Computed values

| Compound | Space group | System | measured | Functional | Remark | Result |
|---|---|---|---|---|---|---|
| Cu₂MoO₅ | P2₁/c | - | - | a test of r2SCAN+U's magnetic order (no splitting calculated) | not an altermagnet | HSE06 mean altermagnetic band splitting 0.000 eV |
| Co₂IrB | Pnma | - | - | a learned potential, on a structure that the potential relaxed and DFT didn't | - | mean atomic volume of the structure optimised with a machine-learned potential and not with DFT 10.25 Å³/atom; formation energy from a machine-learning potential on its own relaxed structure without DFT relaxation -0.149 eV atom⁻¹; energy relative to competing phases from a machine-learning potential, on a geometry optimized with the potential but not with DFT 35 meV per atom |
| CoPdGe | Pnma | - | - | r2SCAN meta-GGA | - | shear modulus G 54 GPa; Young's modulus E 147 GPa |
| Bi2S3 | R-3m | - | Bi2S3 (Pnma): smallest direct gap 1.7 eV (electrodeposited film) | r2SCAN+rVV10 | - | calculated direct gap Eg^dir 0.98 eV |
| SrMnGeO₅ | P-3m1 | - | - | r2SCAN+U | - | ρ_calc 4.32 g/cm3; decomposition energy (negative if stable) 228 meV per atom |
| BeV4O9 | P4/n | - | - | r2SCAN+U | - | maximum altermagnetic spin splitting 0.22 eV; average AM spin splitting 0.053 eV; stabilization energy of the best altermagnetic state over the best non-altermagnetic state 0.0 meV per magnetic atom |
| Cr(BF₄)F₂ | P-42m | - | - | r2SCAN+U | - | maximum magnetic moment on an individual atom 2.42 μB; saturation magnetization 0.00 T; energy of the lowest non-ferromagnetic order relative to the ferromagnetic state -43 meV per magnetic atom |
| Mn₃HTe₂Br | P222₁ | - | - | HSE06+D3 | - | atomic volume 23.0 Å³/atom |
| Cr3Fe3BP2 | P-62m | - | - | r2SCAN meta-GGA | - | ρ_calc 6.67 g/cm3; decomposition energy (negative if stable) 82 meV per atom; atomisation energy per atom 4.51 eV atom⁻¹; DOS at EF 0.39 per eV per atom |
| ScOsO4 | I41md | transition: Néel | - | HSE06 fit to orders | - | MFA antiferromagnetic ordering temperature T_N by total-energy mapping with the HSE06 hybrid functional 541 K; Curie-Weiss temperature from HSE06 energy mapping -801 K; magnon bandwidth from HSE06 energy mapping 96 meV; spin-wave velocity (HSE06, total-energy mapping) 27.8 km/s |
| ZrF₄ (zirconium fluoride) | P-1 | no spin | - | r2SCAN+rVV10 | - | calculated band gap 6.36 eV |
| SrB4O7 | P21212 | - | SrB4O7 (Pmn21): volume 8.42 Å³/atom (diffraction) | HSE06 hybrid DFT | - | atomic volume 8.3 Å³/atom |